Computed values

Within LAK, fluorite-type silica (remark: doubtful: it includes the strain energy of another functional's geometry) is found to have an energy per atom referenced to the Cc structure of 1461 meV/atom. HfSiO4 (hafnium silicate) (space group P-3m1, trigonal) was studied in DFT (PBEsol), where its mean atomic volume equals 22.3 A^3/atom. In the lab, HfSiO4 (I41/amd) shows a volume of 10.73 Å³/atom (diffraction). WTaGeSi3 (space group P4mm, tetragonal) was studied in SevenNet-l3i5 (machine-learned potential), where its elastic stiffness constant C44 equals 103.4 GPa. Within PBE+D3(BJ), MoAsI (space group Pnma, orthorhombic) (at 6 GPa) is found to have a mean atomic volume of 20.5 A^3/atom. Within DFT (LDA), Ta3N5 (tantalum(V) nitride) (space group Imm2, orthorhombic) (+1.5% biaxial strain in the (001) plane) is found to have a mean atomic volume of 11.4 A^3/atom. In experiments on unstrained Ta3N5 (Cmcm), the volume is 12.73 Å³/atom (diffraction). Within DFT (PBEsol), Hf3ZrN2 (space group Amm2, orthorhombic) is found to have a maximum distance from Hf to its first-shell neighbors of 2.224 angstrom. NiAs-type CrTe (space group P63/mmc) (spins alternating (10-10) planes) was studied in DFT (PBE), where its mean density of states in a window of roughly ±0.4 eV centred on E_F equals 0.673 states/eV per atom and its maximum atom-resolved spin moment equals 3.080 μ_B. Experiment gives CrTe (NiAs type, P63/mmc) an ordered moment of 2.45 μB (for Cr). HgZnNCl (space group P3m1) was studied in r2SCAN+D3(BJ) (remark: doubtful: it includes the strain energy of another functional's geometry), where its enthalpy of formation equals 0.06 eV per atom. Ce2SnPbO6 (space group R3, rhombohedral) (+3% biaxial strain in the (0001) plane, other dimensions held) was studied in PET-OMat-S (machine-learned potential) (remark: doubtful), where its strain energy equals 19.07 meV/atom and its average of the two in-plane principal stresses (tension taken as positive) equals 5.606 GPa. Within DFT (PBE), cubic perovskite lead hafnate (started as Pm-3m) is found to have a theoretical bandgap energy of 2.39 eV. In experiments on PbHfO3 (perovskite, Pbam), the band gap is 3.4 eV (optical measurement). Within PBE+U, Mn2Ni2W2O9 (space group P-3c1, trigonal) is found to have an enthalpy of formation of -1.76 eV per atom. ScPb2SbS6 (space group Fm-3m, cubic) (on the lattice of ScPb2AsS6) was studied in DFT (PBEsol), where its mean NN distance equals 2.589 angstrom and its average distance from the Sb site to its 6 nearest neighbors equals 2.388 angstrom. Within WC, wurtzite gallium arsenide is found to have a frequency of the lowest Γ-point optical mode (negative values denote imaginary frequencies) of 53.84 cm-1. Within DFT (r2SCAN), Sr2InMnO5F (space group Pmmm, orthorhombic) (remark: not the ground state; doubtful) is found to have a mean density of states in a window of roughly ±0.2 eV centred on E_F of 0.085 states/eV per atom and a spin polarization around the Fermi energy of 0.55 %. Within DFT (PBE), ScVPSb (space group P63mc, hexagonal) (remark: doubtful) is found to have a mean density of states in a window of roughly ±0.2 eV centred on E_F of 0.336 states/eV per atom. Within DFT (LDA), Ga2Al3P2As3 (space group Cm, monoclinic) is found to have a theoretical bandgap energy of 1.35 eV. In3P2As (space group P3m1, trigonal) was studied in GW (G0W0 from PBE), where its theoretical bandgap energy equals 0.60 eV. A 2D form of NbSe2 (niobium diselenide) was studied in DFT (PBE), where its vacuum work function equals 5.52 eV. Within PBE+D3(BJ), B6N5Sb (space group Cm, monoclinic) is found to have a density of 2.872 g/cc, a mean NN distance of 1.519 angstrom, a unit cell dimension a of 13.11 angstrom, a b lattice parameter of 2.547 angstrom, a length of lattice vector c of 9.984 angstrom and an interaxial angle β in the conventional cell of 117.1 °. Within DFT (PBE), HfZrTi2O8 (space group I-4, tetragonal) (-2.4% biaxial strain in the (001) plane) is found to have a unit cell dimension a of 4.867 angstrom, a length of lattice vector c of 10.74 angstrom, a density of 6.441 g/cc, a mean NN distance of 1.886 angstrom, a smallest first-neighbour distance of oxygen of 1.840 angstrom and a maximum distance from O to its first-shell neighbors of 1.843 angstrom. Within DFT (PBEsol), Hf2Ti3N5 (space group R-3m, rhombohedral) (-1% uniaxial strain along [0001]) is found to have a mean atomic volume of 10.1 A^3/atom. B4 magnesium selenide was studied in PET-MAD-S 1.6 (machine-learned potential), where its G_VRH equals 17.30 GPa, its Hill-averaged Young's modulus equals 46.27 GPa, its elastic stiffness constant C11 equals 72.95 GPa, its elastic stiffness constant C12 equals 37.23 GPa, its elastic stiffness constant C13 equals 33.67 GPa and its elastic stiffness constant C33 equals 72.61 GPa. PdNi7 (space group Pmmm, orthorhombic) (+1.5% biaxial strain in the (001) plane) was studied in DFT (PBE), where its unit cell dimension a equals 2.597 angstrom, its b lattice parameter equals 3.568 angstrom, its length of lattice vector c equals 10.11 angstrom, its density equals 9.170 g/cc, its mean NN distance equals 2.459 angstrom and its smallest first-neighbour distance of nickel equals 2.438 angstrom. HfTaMoC3 (space group P-3m1) (at 20 GPa) was studied in DFT (r2SCAN), where its volumetric change equals -5.594 %. CuZn2CdO4 (space group Pm, monoclinic) was studied in DFT (PBE) (remark: doubtful: the cell isn't fully relaxed), where its mean atomic volume equals 13.4 A^3/atom. BaIn4Si3 (space group P4/mmm, tetragonal) (+2.4% uniaxial strain along [100], other dimensions held) was studied in PET-MAD-S 1.6 (machine-learned potential), where its strain energy equals 2.282 meV/atom and its stress along the uniaxial loading direction (positive for tension) equals 1.144 GPa. AlGaP2S8 (space group C2, monoclinic) was studied in DFT (PBEsol), where its density equals 2.645 g/cc, its mean NN distance equals 2.088 angstrom, its unit cell dimension a equals 8.129 angstrom, its b lattice parameter equals 8.070 angstrom, its length of lattice vector c equals 7.945 angstrom and its interaxial angle β in the conventional cell equals 90.11 °. B1 magnesium oxide (-0.8% biaxial strain in the (001) plane) was studied in PET-MAD-S 1.6 (machine-learned potential), where its mean atomic volume equals 9.2 A^3/atom. Experiment gives unstrained MgO (Fm-3m) a volume of 9.44 Å³/atom (diffraction). Within CHGNet 0.3.0 (machine-learned potential), HfZr2MoO8 (space group Pmm2) is found to have a mean atomic volume of 11.4 A^3/atom. Within LDA (VWN), Ti2SeTe3 (space group P3m1, trigonal) (on the lattice of Mo2SeTe3) is found to have a density of states at the Fermi energy of 0.832 states/eV per atom. Within PET-OMat-S (machine-learned potential), SiC (space group Imm2) (-1.5% biaxial strain in the (001) plane) is found to have a strain energy of 6.200 meV/atom and an average of the two in-plane principal stresses (tension taken as positive) of -6.005 GPa. Within PET-OMAD-S (machine-learned potential), Ta2CSi (space group R-3m, rhombohedral) is found to have a frequency of the lowest Γ-point optical mode (negative values denote imaginary frequencies) of 108.9 cm-1.